DFT results

When orthorhombic Ge2Si [Imm2] is calculated with DFT (r2SCAN), the theoretical band gap is 0.74 eV.

We ran PBE+D3(BJ) on hexagonal PtMo3S8 [P-6m2] and found that its density of states within about 0.4 eV of the Fermi level is 0.250 states/eV per atom.

We ran DFT-PBEsol on rhombohedral Na7Pt4Sb [R3m] (at the lattice parameters of Pt4Bi7Sb) and found that its density of states within about 0.4 eV of the Fermi level is 0.317 states/eV per atom.

Measurements on unstrained VBiO4 (I41/amd) find a volume of 14.63 Å³/atom (diffraction). When tetragonal zircon VBiO4 [I41/amd] (ε_biax = +2.4% in the (001) plane) is calculated with MACE-MPA-0 (machine-learned potential), the volume is 15.3 Å³/atom.

When wurtzite MgTe (ε_biax = -1.5% in the (0001) plane) is calculated with DFT-PBE, the lowest optical phonon at the zone centre (negative if imaginary) is 38.12 cm⁻¹.

In the lab, Ir3Fe (Pm-3m) shows a density of 19.3 g/cm³ (chengdeite, X-ray density) and a = 3.792 Å (chengdeite). We ran DFT-PBE on cubic Ir3Fe [Pm-3m] (remark: not the ground state) and found that its density is 18.75 g/cm³, its mean distance to the nearest neighbour is 2.705 Å, its lattice constant a is 3.826 Å and its mean distance from the Fe site to its 12 nearest neighbours is 2.705 Å.

When tetragonal LiBPbO4 [I-4] is calculated with DFT (r2SCAN), the hole mass (harmonic mean over directions) is 2.627 m_e.

When tetragonal GeZr4O10 [I4/mmm] (pressurized to 16 GPa) is calculated with WC, the theoretical band gap is 0.35 eV.

We ran HSE06@PBE on W2Se3S [Cm] (+3% biaxial strain in the (100) plane, other dimensions held) and found that its theoretical smallest direct gap is 1.856 eV.

We ran DFT-PBEsol on orthorhombic GaSbSeTe2 [Imm2] and found that its volume is 26.5 Å³/atom.

When rhombohedral Hf4C3N [R-3m] is calculated with DFT-PBE, the density of states within about 0.2 eV of the Fermi level is 0.147 states/eV per atom.

When orthorhombic AlGaIn2Sb4 [Pmm2] is calculated with DFT-PBEsol (remark: without LO-TO splitting), the highest zone-center phonon is 298 cm-1.